Formula & Space group & Case & Theory & Remark & Result & lab value \\
\hline
La2MgTiO6 & P21/c & - & LDA & - & static dielectric constant 30.7 & static permittivity 27.6 (powder, microwave resonator) \\
CrSi & P213, #198 & - & vdW-DF3-opt2 & - & lattice constant a 4.574 Å & a = 4.629 Å (cubic B20, X-ray diffraction) \\
CaTa4O11 & P6322, #182 & - & PBE+D3 & - & formation energy -2.96 eV per atom & - \\
beryllonite (NaBePO4) & P21/c, #14 & - & HSE06+D3 & - & calculated band gap 7.87 eV & - \\
FeSi-type OsSi & - & - & AM05 & - & formation energy -0.44 eV per atom & formation enthalpy -65.2 kJ/mol (298 K) \\
perovskite SmScO3 & - & - & optB86b-vdW & - & elastic constant C33 284 GPa; elastic constant C44 85.1 GPa; elastic constant C66 104 GPa & - \\
cotunnite (PbCl2) & - & on the r2SCAN+rVV10 structure & evGW0 & - & calculated least direct gap 5.94 eV & band gap 4.88 eV (orthorhombic, 298 K) \\
spinel ZnCr2S4 & Fd-3m & - & rVV10 & - & lattice constant a 10.061 Å & a = 9.997 Å (spinel) \\
alpha′-NaV2O5 & - & - & revPBE+D3 & - & static dielectric constant 11.9 & static permittivity 7.5 (single crystal, along c, far-infrared interference fringes at 1.2 THz) \\
ferberite (FeWO4) & P2/c, #13 & on the r2SCAN+U structure & HSE06 & - & calculated band gap 2.21 eV & - \\
gamma-CuBr & F-43m, #216 & - & PBE0 & - & TO phonon at Γ 126 cm⁻¹ & zone-centre TO phonon 16.8 meV (zincblende, 4 K) \\
CrB-type ScSi & Cmcm, #63 & - & PET-MAD (a learned potential that was trained on r²SCAN), at its own relaxed structure and not DFT's & - & volume 18.0 Å³ per atom & - \\
K3SmGa3B12S12I & P6322, #182 & on the r2SCAN structure & DD-RSH-CAM & 4f levels left out & calculated least direct gap 4.36 eV & optical gap 2.35 eV (diffuse reflectance) \\
alpha-Ta2C & P-3m1 & - & MS2 & - & volume 13.6 Å³ per atom & volume 13.77 Å³/atom (293 K, diffraction) \\
AuCl3 & P21/c, #14 & - & GGA-PBE & it relaxed far from the starting structure & volume 34.1 Å³ per atom & volume 26.81 Å³/atom (diffraction) \\
weissbergite (TlSbS2) & P-1 & on the r2SCAN+rVV10 structure & PBE0 & - & calculated least direct gap 2.51 eV & smallest direct gap 1.69 eV (300 K, reflectivity) \\
cubic perovskite KCoF3 & - & - & GGA-PBE & - & formation energy -2.20 eV per atom & - \\
wolframite-type ZnWO4 & - & - & RPBE & it relaxed far from the starting structure; of the electrons alone, at long wavelengths & refractive index 1.93; birefringence 0.489 & refractive index 2.19 (single crystal, at 633 nm) \\
Be & P63/mmc, #194 & - & LDA & - & elastic constant C33 408 GPa; elastic constant C44 175 GPa; elastic constant C66 151 GPa & C33 336.4 GPa (hcp, single crystal, 298 K), C44 162.5 GPa (hcp, single crystal, 298 K), C66 132.8 GPa (hexagonal, single crystal, 298 K) \\
Na7Co2O6 & C2/c & - & BEEF-vdW & - & calculated band gap 0.00 eV & - \\
C15 ScAl2 & Fd-3m & - & rev-vdW-DF2 & - & lattice constant a 7.554 Å & a = 7.58 Å (Cu2Mg type) \\
CsBa2SnS4Cl & P21/c, #14 & on the r2SCAN+rVV10 structure & DD-RSH-CAM with spin-orbit coupling & - & calculated band gap 4.72 eV & CsBa2SnS4Cl (α, monoclinic): band gap 2.6 eV \\
rock-salt LaTe & Fm-3m, #225 & - & revPBE+D3 & - & lattice constant a 6.373 Å & a = 6.445 Å (X-ray diffraction) \\
chalcopyrite MnGeP2 & - & - & BLYP & in its own antiferromagnetic order & net magnetic moment 0.00 μB per atom & - \\
AlB2-type HfB2 & P6/mmm, #191 & - & BLYP & - & bulk modulus 233 GPa & bulk modulus 222 GPa \\
CdI2-type MgI2 & P-3m1, #164 & - & RPBE & it relaxed far from the starting structure & volume 45.9 Å³ per atom & volume 34.18 Å³/atom (150 K, diffraction) \\
theta-Fe3C & - & - & HSE06 & - & lattice constant a 5.298 Å; lattice constant b 6.454 Å; lattice constant c 4.763 Å & a = 5.088, b = 6.751, c = 4.52 Å (cementite, ferromagnetic, powder, 300 K, Pnma setting, energy-dispersive synchrotron XRD, on the paper's own axes) \\
rock-salt RbCl & Fm-3m, #225 & - & r²SCAN+D4 & - & highest phonon at Γ with LO-TO splitting 175 cm⁻¹; LO phonon at Γ 175 cm⁻¹ & zone-centre LO phonon 173 cm⁻¹ (infrared reflectivity oscillator fit) \\
karrooite (MgTi2O5) & Cmcm, #63 & - & rVV10 & - & elastic constant C33 243 GPa; elastic constant C44 73.3 GPa; elastic constant C66 51.4 GPa & - \\
La3CuGeSe7 & P63, #173 & - & rev-vdW-DF2 & - & lattice constant a 10.704 Å; lattice constant c 6.148 Å & a = 10.62 Å (hexagonal) \\
kagome-staircase Ni3V2O8 & - & - & HSEsol & - & elastic constant C33 256 GPa; elastic constant C44 68.0 GPa; elastic constant C66 74.4 GPa & - \\
CaAlSiN3 & Cc, #9 & on the r2SCAN structure & PBE0 & - & calculated band gap 5.47 eV & CaAlSiN3 (Cmc21): optical gap 5.3 eV (powder, absorption edge, approximate, diffuse reflection) \\